First-principles data

CHfN₃Ti₃ (space group Pm3̄m) | r2SCAN meta-GGA | volume per atom 10.2 Å³/atom
MgNaO₄V (space group Pnma) | r²SCAN+U | volume per atom 11.8 Å³/atom
Cu₂Ge₂Pr (space group I4/mmm) | r2SCAN meta-GGA | volume per atom 17.7 Å³/atom
AsLa₅S₄ (space group I4/mmm) | DFT (PBEsol) | volume per atom 25.3 Å³/atom
AlIr₇ (space group Fm3̄m) | r2SCAN meta-GGA | volume per atom 14.1 Å³/atom
Pd₇Ti₃ (space group C2/m) | r2SCAN meta-GGA | volume per atom 14.9 Å³/atom
Ba₃Fe₂O₉W (space group P6₃mc) | r2SCAN meta-GGA | volume per atom 13.6 Å³/atom
cubic CNb, no spin | r²SCAN+rVV10 | volume per atom 11.2 Å³/atom; vs lab value: CNb (Fm-3m): volume 11.16 Å³/atom (diffraction)
AgSnTe₂ (space group R3̄m) | r²SCAN+rVV10 | volume per atom 27.2 Å³/atom
wurtzite BeO (space group P6₃mc) | r²SCAN+rVV10 | volume per atom 6.8 Å³/atom; vs lab value: volume 6.90 Å³/atom (diffraction)
FePt₂Ti (space group P4/mmm) | r2SCAN meta-GGA | volume per atom 14.4 Å³/atom
CrO₆ScTe (space group P3̄1c) | r²SCAN+U | volume per atom 11.2 Å³/atom